Q: What does rev-vdW-DF2 give for HfSnS3Se in Cm (-1.6% uniaxial strain along [010])?
A: The volume per atom is 23.5 Å^3/atom.

Task: estimate the GLLB-SC result for β-CuCNS in P63mc (-2.4% uniaxial strain along [1-100], other dimensions held).
Answer: hole effective mass (harmonic mean over directions) 0.730 m₀

Q: What does LAK give for ordered Pt3Al0.5In0.5 in I4/mmm?
A: The theoretical energy gap is 0.00 eV.

Q: What does r²SCAN+rVV10 give for ordered Mg0.5Zn0.5O in Cm (+0.8% biaxial strain in the (001) plane)?
A: The theoretical Eg^dir is 2.309 eV.
When Mg0.5Zn0.5O (alloy, P63mc) is measured, the band gap is 4.5 eV (film).

Task: estimate the PBEsol result for Sc4RhCo2Hg in R-3m.
Answer: enthalpy of formation -0.49 eV/atom

Q: What does PBEsol give for KNaNb2O6 in Cm?
A: The lowest zone-centre optic mode frequency (negative when imaginary) is 54.70 cm^-1, the mean clamped-ion dielectric constant is 5.505 and the directionally averaged long-wavelength refractive index is 2.346.
Experiment gives KNaNb2O6 (alloy, Amm2) an electronic permittivity of 4.8 (99% dense, 295 K, oscillator fit to infrared reflectivity and THz spectra). Experiment gives Na0.5K0.5NbO3 (alloy, Amm2) a refractive index of 2.23 (film, at 670 nm, along c, 298 K, approximate value, waveguide refractometry).

Task: estimate the r2SCAN result for ordered AlP0.6As0.4 in C2.
Answer: hole effective mass (harmonic mean over directions) 0.330 m₀

Task: estimate the r2SCAN result for Zr3Ga3Al2 in Pmmm.
Answer: crystal density 6.144 g/cc, mean nearest-neighbour (NN) spacing 2.843 Å, lattice parameter a 4.024 Å, length of lattice vector b 4.203 Å, lattice constant c 8.578 Å and average distance from the Zr site to its 12 nearest neighbors 2.968 Å

Q: What does r2SCAN give for Sc4NiAu2Ga in R-3m?
A: The C33 is 182.4 GPa, the C44 is 37.10 GPa, the Voigt-Reuss-Hill Poisson ratio ν_VRH is 0.338, the longitudinal wave velocity of the polycrystalline aggregate is 4.493 km/s, the S-wave velocity of the polycrystalline material is 2.225 km/s and the elastic Debye temperature θD is 281.7 K.

Task: estimate the r²SCAN+D3(BJ) result for Bi2STe2 in P2/m.
Answer: enthalpy of formation -0.30 eV/atom

Task: estimate the LDA result for MnRuRhGe in F-43m (-3% biaxial strain in the (001) plane).
Answer: orbital magnetic moment μL of the most magnetic species 0.044 μ_B and average in-plane stress (tensile positive) -6.507 GPa

Q: What does HSEsol give for Sb3AuO6 in P2/m?
A: The theoretical Eg^dir is 1.720 eV.

Q: What does r2SCAN give for Pd6Se in R-3m?
A: The lattice parameter a is 4.433 Å, the lattice constant c is 18.98 Å, the crystal density is 11.06 g/cc, the mean nearest-neighbour (NN) spacing is 2.631 Å, the minimum first-shell distance around Pd is 2.554 Å and the longest Pd bond length in the first coordination shell is 3.180 Å.

Task: estimate the r2SCAN result for wurtzite ZnTe in P63mc.
Answer: hole effective mass (harmonic mean over directions) 0.281 m₀
In experiments on ZnTe (zincblende, F-43m), the hole mass is 0.6 m_e.

Task: estimate the r²SCAN+SOC result for Hf3Ga2 in P4/mbm.
Answer: volume per atom 19.1 Å^3/atom

Task: estimate the PET-OMat-S (machine-learned potential) result for PdAu6In in I4/mmm.
Answer: isotropic shear modulus μ (Hill approximation) 16.83 GPa, Young's modulus (Voigt–Reuss–Hill average) 48.33 GPa, C11 140.9 GPa, C12 125.0 GPa, C13 116.0 GPa and C33 136.9 GPa

Task: estimate the r2SCAN result for TaCo2 in Fd-3m (on the lattice of PuCo2).
Answer: net spin moment 1.17 Bohr magnetons per atom

Task: estimate the GLLB-SC result for a two-dimensional crystal of Sn3S4Se2.
Answer: theoretical energy gap 1.93 eV

Task: estimate the sX-LDA result for RhPS in Pmn21.
Answer: theoretical energy gap 0.93 eV

Task: estimate the AM05 result for Li8Hg in I4/mmm.
Answer: enthalpy of formation -0.14 eV/atom

Task: estimate the HSE06+D3 result for zinc aluminum selenide in R-3m.
Answer: volume per atom 23.6 Å^3/atom
Experiment gives ZnAl2Se4 (I-4) a volume of 23.58 Å³/atom (diffraction).

Task: estimate the r2SCAN result for Sn4Si7C in Pm (-1% biaxial strain in the (010) plane).
Answer: lattice parameter a 6.901 Å, length of lattice vector b 4.006 Å, lattice constant c 9.604 Å, crystal density 4.276 g/cc, mean nearest-neighbour (NN) spacing 2.309 Å and minimum first-shell distance around C 1.904 Å

Task: estimate the HSE06 result for SrInCuS2Se in Cmcm.
Answer: theoretical energy gap 1.25 eV

Task: estimate the r2SCAN result for HfTi2Zn2Al2 in C2/m (+2.25% biaxial strain in the (001) plane) (remark: doubtful: the average over energy may be far from the value at the Fermi level itself, and can even change the other way).
Answer: electronic DOS in a window of about ±0.4 eV centered on the Fermi energy 0.702 states/eV per atom